{"compound": "ordered Mg₀.₅Zn₀.₅O", "space_group": "R3m", "system": "-2.25% biaxial strain in the (10-10) plane", "method": "PBEsol+D3(BJ)", "volume [Å³/atom]": 11.4}
{"compound": "NaBaInP2", "space_group": "P-4m2", "method": "MS2", "remark": "doubtful", "density of states within about 0.2 eV of the Fermi level [states/eV per atom]": 0.132}
{"compound": "HgSnS₃", "space_group": "R3̄", "method": "LDA (VWN)", "theoretical smallest direct gap [eV]": 0.378}
{"compound": "CaFeOS", "space_group": "Cmc2₁", "system": "at 4 GPa", "method": "MACE-MPA-0 (machine-learned potential)", "remark": "doubtful: it relaxed to a cell whose proportions differ from the given one's by over 8%", "volume [Å³/atom]": 17.2, "expt.": "CaFeOS (P63mc) at ambient pressure: volume 17.29 Å³/atom (293 K, diffraction)"}
{"compound": "GeS", "space_group": "P6₃mc", "method": "r2SCAN+rVV10", "remark": "doubtful: it relaxed to a cell whose proportions differ from the given one's by over 8%", "lowest optical phonon at the zone centre (negative if imaginary) [cm⁻¹]": 45.34}
{"compound": "YbMg₂Sb₂", "space_group": "P3̄m1", "system": "-0.75% biaxial strain in the (0001) plane", "method": "PET-OMat-S (machine-learned potential)", "remark": "doubtful: it relaxed to a cell whose proportions differ from the given one's by over 8%", "lowest optical phonon at the zone centre (negative if imaginary) [cm⁻¹]": 85.27}
{"compound": "ZrSiC₂", "space_group": "R3m", "method": "PBE", "theoretical smallest direct gap [eV]": 0.797}
{"compound": "Hf2SnGeO8", "space_group": "Cm", "method": "r²SCAN", "mean distance from the Sn site to its 6 nearest neighbours [Å]": 2.084}
{"compound": "w-AlN", "system": "-0.5% uniaxial strain along [0001]", "method": "MEAM (force field)", "volume [Å³/atom]": 10.4, "expt.": "unstrained AlN (P63mc): volume 10.43 Å³/atom (diffraction)"}
{"compound": "ZnSnO3", "space_group": "C2/m", "method": "PBE", "shortest distance from O to its first shell of neighbours [Å]": 1.939, "longest distance from O to its first shell of neighbours [Å]": 2.225}
{"compound": "Co₅AlSi₂", "space_group": "Pbam", "method": "PBE", "volume [Å³/atom]": 10.9}
{"compound": "YSc₄N₅", "space_group": "I4/mmm", "method": "PBEsol", "density of states within about 0.2 eV of the Fermi level [states/eV per atom]": 0.029, "shear modulus (Hill average) [GPa]": 152.8, "Young's modulus (Hill average) [GPa]": 365.0, "elastic constant C11 [GPa]": 401.9, "elastic constant C12 [GPa]": 93.57, "elastic constant C13 [GPa]": 98.52}
{"compound": "ordered In₀.₅Sc₀.₅N", "space_group": "P3m1", "system": "on the lattice of InAlN2", "method": "HSE03", "theoretical smallest direct gap [eV]": 2.877}
{"compound": "Mo₂Al", "space_group": "Fm3̄m", "method": "SevenNet-l3i5 (machine-learned potential)", "remark": "without LO-TO splitting", "highest zone-center phonon [cm-1]": 365}
{"compound": "Ti₂MoN₃", "space_group": "P3̄m1", "method": "SevenNet-0 (machine-learned potential)", "bulk modulus [GPa]": 291}
{"compound": "Cu2MgHfS4", "space_group": "P-3m1", "method": "MACE-MPA-0 (machine-learned potential)", "elastic constant C11 [GPa]": 65.35, "elastic constant C12 [GPa]": 40.14, "elastic constant C13 [GPa]": 62.25, "elastic constant C33 [GPa]": 210.2, "elastic constant C44 [GPa]": -1.85}